First-principles data

When K2(NO2)Br (space group #61) is calculated with r2SCAN+rVV10, the ΔH_f is -1.33 eV per atom. We ran r2SCAN+rVV10 on SrBi2 (space group P4/mmm) (no spin) and found that its ΔH_f is -0.64 eV per atom. When LiZr2O3 (space group P63/mcm) is calculated with DFT (r2SCAN), the ΔH_f is -2.88 eV per atom. When Hf9Si8N16 (space group #157) (treated as non-magnetic) is calculated with DFT (r2SCAN), the ΔH_f is -1.40 eV per atom. When RaNi4O8 (space group #166) is calculated with r2SCAN+U, the ΔH_f is -1.23 eV per atom. When Cs2MgAgAs (space group #63) is calculated with DFT (r2SCAN), the ΔH_f is -0.46 eV per atom. When Sr6Mn2TiGe3O18 (space group #156) is calculated with DFT (r2SCAN), the ΔH_f is -2.67 eV per atom. We ran DFT (r2SCAN) on MnNi5 (space group #65) and found that its ΔH_f is -0.13 eV per atom. When La8Bi7IO32 (space group #1) is calculated with DFT (r2SCAN), the ΔH_f is -2.10 eV per atom. When PtGa (space group #194) is calculated with DFT (r2SCAN), the ΔH_f is -0.71 eV per atom. In the lab, PtGa (P213) shows a formation enthalpy of -114.6 kJ/mol (298 K, direct synthesis calorimetry). When Sr7O(AsO4)4 (space group #166) is calculated with DFT (r2SCAN), the ΔH_f is -2.48 eV per atom. When Li6Zr2O7 (space group #15) is calculated with DFT (r2SCAN), the ΔH_f is -2.78 eV per atom.